Simulation summary

Within TASK, PbHg2ZnTe2S2 (#25) is found to have an electron effective mass of 0.26 m0.

Within PBEsol+U, Mg7ZnO8 (#65) is found to have a calculated smallest valence-to-conduction band gap at the same k-point of 4.159 eV.

Within r2SCAN, V2WSi6 (#21) is found to have a formation energy per atom of -0.40 eV per atom.

PdB (#63) (constrained to the NiB lattice) was studied in HSE06, where its density of states within about 0.2 eV of the Fermi energy equals 0.146 states/eV per atom.

Within MACE-MPA-0 (machine-learned potential), Mg3AlGaO6 (#160) is found to have a K_0 of 148 GPa.

NiIn2 (#225) was studied in LDA, where its average volume per atom equals 18.6 A^3/atom.

Within r2SCAN+rVV10, stannic selenide (#166) (pressure: 4.5 GPa) is found to have an average volume per atom of 24.0 A^3/atom. When SnSe2 (P-3m1) at ambient pressure is measured, the volume is 25.73 Å³/atom (diffraction).

Within HSE06, BaSr4N2S2 (#12) is found to have a calculated E_g of 1.66 eV.

Within HSE12s+SOC, Zn5Se2Te3 (#160) is found to have a calculated E_g of 1.35 eV.

CdHg4Se2STe2 (#8) was studied in HSE06, where its formation energy per atom equals -0.34 eV per atom.

Ba4Ca4Ga3Sn (#1) was studied in r2SCAN, where its calculated E_g equals 0.00 eV.

Within HSE06+D3(BJ), VZnBr4 (#12) (constrained to the VCdBr4 lattice) is found to have a maximum spin magnetic moment on a single atom of 2.721 μB.

CdHg3Se4 (#160) (pressure: 0.5 GPa) was studied in LDA, where its average volume per atom equals 27.8 A^3/atom.

Within MACE-MPA-0 (machine-learned potential), HfZr2 (P-6m2) is found to have an average volume per atom of 22.9 A^3/atom.

Lu3ScSe3O4 (Amm2) was studied in r2SCAN (remark: doubtful: the k-mesh, or the interpolation on it, may be too coarse), where its harmonic mean of the directional hole effective masses equals 0.100 m0.

Within PBEsol+SOC, Rh5Pt (#65) is found to have a density of states within about 0.2 eV of the Fermi energy of 1.447 states/eV per atom.

Within HSE06, Hf3GeC (#63) is found to have a density of states within about 0.2 eV of the Fermi energy of 0.371 states/eV per atom.

Within PBEsol, La6ZnGaIn4 (#139) is found to have a K_0 of 54 GPa.

SnS2 (Fd-3m) was studied in PBEsol (remark: doubtful), where its average electronic part of the relative permittivity equals 7.315 and its orientationally averaged refractive index in the long-wavelength limit equals 2.705. In the lab, SnS2 (P-3m1) shows an electronic permittivity of 5.7 (along c, infrared reflectivity) and a refractive index of 2.85 (at 589 nm, middle principal value).

CaLaS2 (#166) was studied in LDA, where its density of states within about 0.2 eV of the Fermi energy equals 0.377 states/eV per atom and its Fermi velocity averaged over the Fermi surface equals 5.799 10⁵ m/s.

RuMo5Al2 (#115) was studied in SOGGA11, where its density of states within about 0.2 eV of the Fermi energy equals 0.595 states/eV per atom.

C6N6O3 (#176) was studied in mTASK, where its electron effective mass equals 2.84 m0.

Hf2Ti2C (#164) (constrained to the Hf2Ti2O lattice) was studied in PBEsol, where its softest optical mode frequency at q = 0 (negative if unstable) equals 79.71 1/cm.

BaSr2ZnSi2O8 (#164) (-0.75% equibiaxial strain in (11-20)) was studied in r2SCAN (remark: without LO-TO splitting), where its highest phonon wavenumber at q = 0 (without LO–TO splitting) equals 1024 1/cm.

Mg3GaN3 (P4/mmm) was studied in HSE06, where its formation energy per atom equals -0.41 eV per atom.

Cu2Ga2STe3 (C2) (+2% biaxial strain in the (001) plane) was studied in PET-MAD-S 1.6 (machine-learned potential), where its softest optical mode frequency at q = 0 (negative if unstable) equals 63.70 1/cm.

Within r2SCAN, CuIn2PSe2 (I-4m2) (at 8 GPa) is found to have an average volume per atom of 22.6 A^3/atom.

MgZnSe2 (#160) (pressure: 1.5 GPa) was studied in r2SCAN, where its cell length a equals 4.064 Å, its c-axis length equals 19.99 Å, its ρ equals 4.314 g/cm3, its average nearest-neighbor distance equals 2.464 Å, its min. Se–1NN distance equals 2.436 Å and its longest center-to-vertex distance in the Se coordination polyhedron equals 2.552 Å.

WIr4Al3 (#123) (constrained to the WCu4Al3 lattice) was studied in LDA, where its calculated E_g equals 0.00 eV.

seleninyl difluoride (#1) was studied in rVV10, where its calculated E_g equals 3.56 eV.

Within HSEsol, Sr2CuZn (R3m) (+3.6% uniaxial strain along [11-20]) is found to have a density of states within about 0.2 eV of the Fermi energy of 0.596 states/eV per atom and a Fermi velocity averaged over the Fermi surface of 5.672 10⁵ m/s.

Within PBEsol, Mg3CdTeS3 (#160) is found to have an average volume per atom of 25.4 A^3/atom.